Computed values

selenium (space group Cmcm, orthorhombic)
functional: rev-vdW-DF2
onset energy of strong light absorption (abs. coeff. 10/μm): 1.153 eV
R at 589 nm: 48.50 %
refractive index at 589 nm: 4.397
k (589 nm): 2.241
refractive index at 193 nm: 2.145
k (193 nm): 0.960
experiment: Se (red amorphous): refractive index 2.92

Co5Pt4 intermetallic (space group I4/mmm, tetragonal)
functional: PET-OMat-S (machine-learned potential)
volume per atom: 13.1 A^3/atom

GaAl2P3 (space group Cc), +2% uniaxial strain along [100]
functional: DD-PBE0
calculated Eg^dir: 2.573 eV

Ti9Hg3CN2 (space group P-3m1, trigonal), on the lattice of Ti9Zn3CN2
functional: PBEsol
electronic density of states near the Fermi level (within about 0.4 eV): 0.781 states/eV per atom

Au3Ga3Se4Te2, sheet
functional: r²SCAN
remark: doubtful
vacuum work function: 5.40 eV

CrPd6Au2 intermetallic (space group C2/m, monoclinic)
functional: MACE-MPA-0 (machine-learned potential)
remark: not the ground state
ΔEf: -0.06 eV per atom

Ni8Zn (space group I4/mmm)
functional: HSE06
net magnetization: 0.62 μB per atom

MnAl6Pb2 intermetallic (space group P-62m, hexagonal)
functional: MACE-MPA-0 (machine-learned potential)
remark: doubtful: it relaxed to a cell whose proportions differ from the given one's by over 8%; without LO-TO splitting
highest phonon wavenumber at q = 0 (without LO–TO splitting): 263 cm^-1

lanthanum sodium bismuth sulfide (LaNa2BiS4) (space group P-1, triclinic), -3% uniaxial strain along [001], other dimensions held
functional: r²SCAN
conduction-band effective mass: 0.89 m_0

C10H10F4N2Zn (space group P2_1/c, monoclinic)
functional: CAM-B3LYP
calculated band gap: 6.53 eV

CaTiF6 (space group R-3)
functional: r²SCAN
calculated band gap: 5.53 eV

lutetium manganese selenide (LuMn6Se8) (space group Fm-3m, cubic), +2% uniaxial strain along [111]
functional: HSE06
remark: not the ground state
calculated band gap: 0.00 eV

YMn3Al9 intermetallic (space group C2/m, monoclinic)
functional: PBEsol
electronic density of states near the Fermi level (within about 0.4 eV): 0.577 states/eV per atom

ZrAuGa intermetallic (space group P-6m2, hexagonal)
functional: OFR2
volume per atom: 18.1 A^3/atom

YLuTi2O7 (space group C2)
functional: HSE06
calculated band gap: 5.57 eV

rutile (titania)
functional: r²SCAN
ρ_calc: 4.230 g cm⁻³
mean nearest-neighbour (NN) spacing: 1.952 Å
lattice constant a: 4.602 Å
unit-cell parameter c: 2.961 Å
average of the 6 shortest interatomic distances from the Ti site: 1.962 Å
experiment: density 4260 kg/m³ (rutile, 298 K), a = 4.592 Å (rutile, ceramic, XRD)